Task: estimate the PET-OMat-S (machine-learned potential) result for Hg₄Sr₂Ba in Immm (-1.5% isotropic strain within the (001) plane).
Answer: volume 34.1 Å³/atom

Task: estimate the r2SCAN+D3(BJ) result for C12H4F4Cl2O2 in P-1 (at 4 GPa).
Answer: volume 10.3 Å³/atom

Q: What does EAM (force field) give for Fe₄CoPd in P4/mmm (remark: doubtful: it relaxed to a cell whose proportions differ from the given one's by over 8%)?
A: The volume is 12.0 Å³/atom.

Task: estimate the rVV10 result for Pt₂W₂Se₅Te₃ in P3m1.
Answer: volume 24.2 Å³/atom

Task: estimate the LAK result for Ge₇Si in P4̄m2.
Answer: volume 23.7 Å³/atom

In the lab, CuYS2 (Pnma) shows a volume of 21.06 Å³/atom (diffraction).
Task: estimate the r2SCAN meta-GGA result for CuYS₂ in C2/m.
Answer: volume 20.5 Å³/atom

Q: What does DFT (PBEsol) give for CdCoLa₂Mg in P4/mmm?
A: The volume is 26.3 Å³/atom.

In the lab, Al2O3 (R-3c) shows a volume of 8.50 Å³/atom (diffraction).
Task: estimate the DFT (PBEsol) result for CaIrO3-type Al₂O₃ in Cmcm.
Answer: volume 8.2 Å³/atom